[rev-vdW-DF2] LaCu₂Sb₂Se₂O₄ [No. 69] (remark: doubtful: the average over energy may be far from the value at the Fermi level itself, and can even change the other way): average DOS within approximately ±0.4 eV of the Fermi level = 0.264 states/eV per atom
[PBEsol] Ti₃CoZn₂ intermetallic [No. 123] (remark: without LO-TO splitting): ω_max(Γ) = 293 cm^-1
[LDA] Mg₂AgGaSe₂S₂ [No. 42]: average electron effective mass = 0.17 mₑ
[HSE06] lead cadmium telluride PbCd₂Te₃ [No. 8]: unit-cell parameter a = 7.952 angstrom, lattice constant b = 4.591 angstrom, lattice parameter c = 23.90 angstrom
[PBEsol] Sn₄S₃Se₂Te₃ [No. 8], Sb_Sn defect (next to 3 S, 2 Se and 1 Te), 1 out of 8: ΔE_sub = 0.69 eV
[MACE-MPA-0 (machine-learned potential)] Ni6InSb [P-6m2], neutral In-on-Ni antisite (site 1 of 2), 24-atom cell, from the pure elements: defect formation energy = 1.01 eV
[r²SCAN+SOC] Zr4AuGa [P4/mcc] (remark: doubtful: it includes the strain energy of another functional's geometry): ΔE_f = -0.49 eV/atom
[PBEsol] rubidium cadmium oxide Rb₂CdO₂ [No. 60]: volume = 20.8 Å³/atom
[HSE06+D3(BJ)] W₂S₃Te [No. 12], free-standing 2D crystal, 1-layer-thick film: average electron effective mass = 0.39 mₑ
[PBEsol] GdZn2Al2 [Fmmm]: volume = 18.1 Å³/atom
[r²SCAN+rVV10] CaPd2NiGa4 [R-3m], Pt substituting for Pd, 1 in 8: ΔE_sub = -0.28 eV
[HISS] Ba₅AuAg₄ intermetallic [No. 123]: average DOS within approximately ±0.2 eV of the Fermi level = 0.762 states/eV per atom
[r2SCAN] neodymium aluminum silicide NdAlSi₂ [No. 164]: volume = 20.8 Å³/atom
[PBEsol] Ti2Te3 [C2/m], (100) surface, 12.0 Å film: surface energy γ = 0.23 J/m^2
[PBEsol] VNbO4 [I41/a], (001) surface, 10.1 Å film: largest local spin magnetic moment μ_spin = 1.544 Bohr magnetons
[MACE-MPA-0 (machine-learned potential)] chromium zinc carbide Cr₂ZnC [No. 166], (112̄0) face, 4.2 Å thick film: surface energy γ = 2.37 J/m^2
[rVV10] indium bismuth selenide InBi₂Se₄ [No. 166], free-standing 2D crystal, N = 2 layers: average DOS within approximately ±0.2 eV of the Fermi level = 0.632 states/eV per atom
[HSE06] lithium tin lead chloride Li₂SnPb₃Cl₁₀ [No. 1] (remark: doubtful: it includes the strain energy of another functional's geometry): ΔE_mix vs. P1 LiSn₂Cl₅ and P1 LiPb₂Cl₅ = 0.347 meV/atom
[r2SCAN] barium cobalt silicide BaCoSi₂ [No. 59]: unit-cell parameter a = 3.882 angstrom, lattice constant b = 6.441 angstrom, lattice parameter c = 6.468 angstrom
[PBEsol] CaAu₅ intermetallic [No. 191], Pd_Au defect (8-fold site), 1 out of 30 (remark: doubtful): ΔE_sub = -0.44 eV
[r2SCAN] MgPdGa intermetallic [No. 62], (010) face, 6.3 Å thick film: work function = 4.09 eV
[r²SCAN+D3(BJ)-ATM] Cd₄Se₃Te [No. 6], P_Se defect (site 3 of 3), 1 out of 12: theoretical largest energy gap near the Fermi level = 0.861 eV, theoretical HOMO-LUMO gap = 0.000 eV
[HISS] Sr₂Sn₂Bi intermetallic [No. 65], (110) face, 13.1 Å thick film: theoretical energy band gap = 0.00 eV
[HISS] NiAsS [No. 198], neutral V_Ni defect, 24 atoms/cell: average DOS within approximately ±0.4 eV of the Fermi level = 0.283 states/eV per atom
[r2SCAN] Ag2BiSbF8 [I4/mmm] (remark: doubtful): hole effective mass (harmonic mean over directions) = 5.852 mₑ
[r2SCAN] HfN [P63/mmc]: volume = 11.5 Å³/atom; vs experiment: HfN (Fm-3m): volume 11.53 Å³/atom (diffraction)
[BEEF-vdW] BaScAuTe3 [Cmcm], (110) surface, 8.3 Å film (remark: doubtful: it includes the strain energy of another functional's geometry): surface energy γ = 0.37 J/m^2
[HSE06] Au₂Sn intermetallic [No. 139], (101) face, 6.8 Å thick film (remark: doubtful: it includes the strain energy of another functional's geometry): surface energy γ = 0.47 J/m^2
[AM05] MnSe [R-3m] (remark: not the ground state): average DOS within approximately ±0.4 eV of the Fermi level = 0.765 states/eV per atom, degree of spin polarisation around E_F = -14.92 %, largest local spin magnetic moment μ_spin = 3.782 Bohr magnetons
[HSE06] magnesium manganese chloride MgMn₂Cl₆ [No. 12], neutral V_Mn defect, 36-atom supercell, elemental reference states (remark: not the ground state; doubtful: it includes the strain energy of another functional's geometry): defect formation energy = 5.47 eV
[LDA] barium yttrium silver telluride BaYAgTe₃ [No. 63], Cs_Ba defect, 1 out of 6 (remark: doubtful: it includes the strain energy of another functional's geometry): ΔE_sub = 1.99 eV
[r2SCAN] MgHfZn, (100) film, about 8 Å thick, with In for the outermost Mg: average DOS within approximately ±0.2 eV of the Fermi level = 0.710 states/eV per atom